Simulation summary

HfNbAsP (P6$_3$mc) by DFT (PBEsol) -> N(E) within ~0.2 eV of E$_F$ 0.418 states/eV per atom, Voigt–Reuss–Hill shear modulus 88.27 GPa, aggregate Young's modulus Y (VRH) 223.4 GPa, elastic stiffness c11 236.9 GPa, elastic stiffness c12 106.0 GPa, elastic stiffness c13 123.1 GPa
B2 CoGa (Pm-3m), (111)-plane biaxial strain: +2% by DFT (PBEsol) -> N(E) within ~0.2 eV of E$_F$ 0.735 states/eV per atom, average Fermi velocity 2.590 10⁵ m/s, elastic strain energy 11.34 meV atom⁻¹, average in-plane stress (tensile positive) 7.617 GPa
Ta$_2$WSiC$_4$ (P3m1), ε$_{biax}$ = +1.6% in the (0001) plane, all other strains zero by DFT (r2SCAN) -> N(E) within ~0.2 eV of E$_F$ 0.483 states/eV per atom, elastic strain energy 9.673 meV atom⁻¹, average in-plane stress (tensile positive) 7.160 GPa
rhodium (P6$_3$/mmc), (0001)-plane biaxial strain: -2% by DFT (PBEsol) -> N(E) within ~0.2 eV of E$_F$ 1.373 states/eV per atom, Drude ħω_p (rms average over x, y and z) 8.674 eV, intraband plasma frequency ω$_p$ (E ∥ ab) 8.639 eV, c-axis Drude plasma frequency 8.743 eV, direction-averaged resistivity scaling figure of merit (ρ$_{0λ}$) 3.837 10⁻¹⁶ Ω m², resistivity–mean free path product in the basal plane 4.191 10⁻¹⁶ Ω m²; vs expt.: Rh (Fm-3m): product of resistivity and mean free path 4.5 10⁻¹⁶ Ω m² (film, by Fuchs' model, Fuchs-Sondheimer fit of resistivity against thickness); unstrained Rh (Fm-3m): plasma energy 5.19 eV (from infrared Drude fit, optical), plasma energy 4.16 eV (from infrared Drude fit, optical)
Sn$_7$C (Pmm2), -0.75% uniaxial strain parallel to [001] by DFT (PBEsol) -> N(E) within ~0.2 eV of E$_F$ 0.221 states/eV per atom, elastic strain energy 0.213 meV atom⁻¹, uniaxial normal stress (compression negative) -0.290 GPa
La2AgAuIn2Ga4 (C2), +1.6% biaxial strain in the (001) plane, other dimensions held by HSEsol+SOC -> N(E) within ~0.2 eV of E$_F$ 0.246 states/eV per atom
Ni$_7$Cu (Fm-3m), using the Pd$_7$Cu cell parameters by DFT (PBEsol) (remark: doubtful) -> N(E) within ~0.2 eV of E$_F$ 1.986 states/eV per atom
Mn$_2$C (I4/mcm) by hybrid DFT (HSE06) (remark: doubtful: it relaxed to a cell whose proportions differ from the given one's by over 8%) -> N(E) within ~0.2 eV of E$_F$ 0.495 states/eV per atom, spin polarization P close to the Fermi level -22.97 %, maximum atom-resolved spin moment 3.637 μB
InGa$_3$AsSb$_3$ (Cm), P = 6 GPa by DFT (r2SCAN) -> N(E) within ~0.2 eV of E$_F$ 0.332 states/eV per atom
Ti$_2$NiAl$_3$ (P3m1), using the Ti$_2$AgAl$_3$ cell parameters by DFT (LDA) -> N(E) within ~0.2 eV of E$_F$ 0.870 states/eV per atom
LaPtNAs (P4/nmm) by hybrid DFT (HSE06) -> N(E) within ~0.2 eV of E$_F$ 0.273 states/eV per atom, elastic stiffness c11 26.91 GPa, elastic stiffness c12 219.6 GPa, elastic stiffness c13 118.3 GPa, elastic stiffness c33 285.6 GPa, elastic stiffness c44 61.37 GPa
TaPt$_5$ (C2/m), (001)-plane biaxial strain: -3% by DFT (PBEsol) -> N(E) within ~0.2 eV of E$_F$ 0.608 states/eV per atom, elastic strain energy 33.69 meV atom⁻¹, average in-plane stress (tensile positive) -11.99 GPa